Calculated properties

Al3AuCa3Si2 [P-62m, no. 189] / HSEsol+SOC (remark: doubtful) / density of states within about 0.2 eV of the Fermi energy 0.108 states/eV per atom
Hg2MgS3 [Immm, no. 71] / r2SCAN meta-GGA / formation energy from the elements -0.54 eV atom⁻¹
InLiS2 [R-3m, no. 166] / DFT (PBEsol) / calculated band-gap energy 1.62 eV; vs experiment: InLiS2 (Pna21): band gap 3.56 eV (298 K)
Pt2Mo-type VNi2 [Immm] / vdW-DF-C09 / density of states within about 0.2 eV of the Fermi energy 0.839 states/eV per atom / average band velocity magnitude at EF 3.541 10⁵ m/s
Al5Zn [P-6m2, no. 187] / r2SCAN meta-GGA / (ρλ)_c 6.689 10⁻¹⁶ Ω m²
Ge3La4Sn [Cm, no. 8] / r2SCAN meta-GGA / density of states within about 0.2 eV of the Fermi energy 0.760 states/eV per atom
SnGe5C2 [R3m], +1.5% biaxial strain in the (0001) plane / HSE06 hybrid DFT / average volume per atom 19.1 Å³ per atom
CNbTi [P4/nmm, no. 129] / DFT (PBEsol) (remark: doubtful) / intraband plasma frequency ωp (E ∥ c) 1.531 eV / (ρλ)_c 79.51 10⁻¹⁶ Ω m²
O4PtSn [P2/m, no. 10] / HSE06 hybrid DFT (remark: doubtful: it includes the strain energy of another functional's geometry) / formation energy from the elements -1.11 eV atom⁻¹
Pt5Rh [Cmmm, no. 65], (010) biaxial strain, ε∥ = +3%, ε⊥ = 0 / MACE-MPA-0 (machine-learned potential) / strain energy 40.65 meV/atom / average in-plane stress (tensile positive) 13.06 GPa
Al2AsBi2In [P3m1, no. 156] / DFT-LDA / calculated band-gap energy 0.00 eV
Cd3MgS7Zn3 [R3m, no. 160] / PBEsol+D3(BJ) (remark: doubtful: it includes the strain energy of another functional's geometry) / formation energy from the elements -0.90 eV atom⁻¹
MgCdZn3Te5 [Imm2] / r2SCAN meta-GGA / conduction-band effective mass 0.13 m_e
Nb7Pt [P4/mmm, no. 123] / GFN1-xTB (tight binding) (remark: without LO-TO splitting) / ω_max(Γ) 179 cm-1
AlCuNiW [F-43m, no. 216] / HSE06 hybrid DFT / calculated band-gap energy 0.00 eV
PRbZn [P4/nmm, no. 129] / optPBE-vdW / formation energy from the elements -0.44 eV atom⁻¹
Au2BaCu3 [P6/mmm, no. 191] / r2SCAN meta-GGA / average volume per atom 19.1 Å³ per atom
BaSrHf3S8 [Cm] / HSE06 hybrid DFT (remark: doubtful: it includes the strain energy of another functional's geometry) / ΔE_mix vs. C2/m Sr2Hf3S8 and C2/m Ba2Hf3S8 3.083 meV/atom
V3Te [Pm-3n] / r2SCAN meta-GGA (remark: without LO-TO splitting) / ω_max(Γ) 291 cm-1
RuCuTi2 [Fm-3m] / optB88-vdW / lowest optical phonon frequency at Γ (imaginary shown as negative) 136.3 cm-1
BaCd2O4Tl2 [C2/m, no. 12] / r2SCAN meta-GGA / orientationally averaged effective hole mass (harmonic average) 0.961 m_e
LiSnBr3 [P21/m] / DFT (PBEsol) / lowest optical phonon frequency at Γ (imaginary shown as negative) 24.11 cm-1 / direction-averaged optical dielectric constant 4.258 / zero-frequency electronic refractive index (directional average) 2.064
Mg3S5Zn2 [R3m, no. 160], same cell size and shape as Cd3Zn2S5 / r2SCAN meta-GGA / lowest optical phonon frequency at Γ (imaginary shown as negative) 51.06 cm-1 / direction-averaged optical dielectric constant 4.374 / zero-frequency electronic refractive index (directional average) 2.091 / refractive index difference ne − no -0.034
Cu3Te2 [P4mm, no. 99] / SevenNet-0 (machine-learned potential) / average volume per atom 19.8 Å³ per atom
INaO3 [R3m, no. 160] / DFT (PBEsol) / calculated lowest direct band-gap energy E_dir 1.881 eV
AgAsBa [P-6m2, no. 187] / optB88-vdW / average volume per atom 28.1 Å³ per atom; vs experiment: AgAsBa (P63/mmc): volume 27.32 Å³/atom (diffraction)
AsBiK4Na2 [P-6m2, no. 187] / r2SCAN meta-GGA / orientationally averaged effective hole mass (harmonic average) 0.428 m_e
Hf3NV [Pm-3m, no. 221] / MVS / density of states within about 0.2 eV of the Fermi energy 0.550 states/eV per atom
C3W2 [P63/mmc, no. 194] / vdW-DF-cx / average volume per atom 9.6 Å³ per atom
Sb4Se3 [R-3m], at 1 GPa / HSE06+D3(BJ) / average volume per atom 25.9 Å³ per atom
L10 NiPd [P4/mmm] / HSE06 hybrid DFT / net spin moment 0.74 μ_B/atom
AgAsBe [P63/mmc, no. 194] / r2SCAN meta-GGA / calculated density 6.314 g/cm³ / mean NN distance 2.451 Å / cell parameter a 3.782 Å / length of lattice vector c 8.143 Å / avg. NN distance at the Ag site (14 neighbors) 3.099 Å